First-principles data

Formula & Symmetry & System & Method & E_f [eV/atom] & measured \\
\hline
Rh₅AuC₄ & No. 14 & - & DFT (r2SCAN) & 0.09 & - \\
BaFe₂GeSe₆ & No. 90 & - & DFT (r2SCAN) & -0.80 & - \\
RbSr₂AsI₂ & No. 12 & - & DFT (r2SCAN) & -1.61 & - \\
LaRuF7 & P2/c & - & r2SCAN+rVV10 & -3.09 & - \\
rock-salt manganese monoxide & No. 225 & - & DFT (r2SCAN) & -1.87 & formation enthalpy -385 kJ/mol (298 K) \\
Ca₃IrO₅ & No. 62 & - & DFT (r2SCAN) & -2.45 & - \\
SrCa2MnAsF5 & P63mc & - & r2SCAN+U & -3.32 & - \\
manganese ditelluride & No. 164 & - & DFT (r2SCAN) & -0.40 & MnTe2 (Pa-3): formation enthalpy -124.7 kJ/mol (powder, 298 K, EMF with liquid electrolyte) \\
CdSn₂As₂ & No. 22 & - & r2SCAN+rVV10 & -0.12 & - \\
Ba₃RuO₅ & No. 130 & - & DFT (r2SCAN) & -2.25 & - \\
Pt₂FeGa & No. 139 & - & DFT (r2SCAN) & -0.47 & - \\
MgSn₅N₄ & No. 164 & - & r2SCAN+rVV10 & -0.16 & - \\
BaRhF5 & P21/c & no spin & DFT (r2SCAN) & -2.90 & - \\
CaMo2O6 & Pnma & no spin & DFT (r2SCAN) & -2.44 & - \\
Rh₂PdPtIn₂Sb₂ & No. 6 & - & r2SCAN+rVV10 & -0.50 & - \\
ScTa3 & Fm-3m & - & DFT (r2SCAN) & 0.23 & - \\
BaMgVF6 & C2/c & - & r2SCAN+U & -3.68 & - \\
Ti₃WN₆ & No. 10 & - & DFT (r2SCAN) & -1.28 & - \\
Rh₂WO₇ & No. 7 & - & r2SCAN+rVV10 & -1.49 & - \\
Ca6HgO8 & Fm-3m & - & DFT (r2SCAN) & -2.56 & - \\
CrAg & No. 123 & - & DFT (r2SCAN) & 0.20 & - \\
Bi₂NiS₅ & No. 10 & - & r2SCAN+rVV10 & -0.34 & - \\
CsMn8GaGeSe4 & P4/mmm & - & DFT (r2SCAN) & -0.66 & - \\
Ag₂Be₂SnS₅ & No. 4 & - & r2SCAN+rVV10 & -0.65 & - \\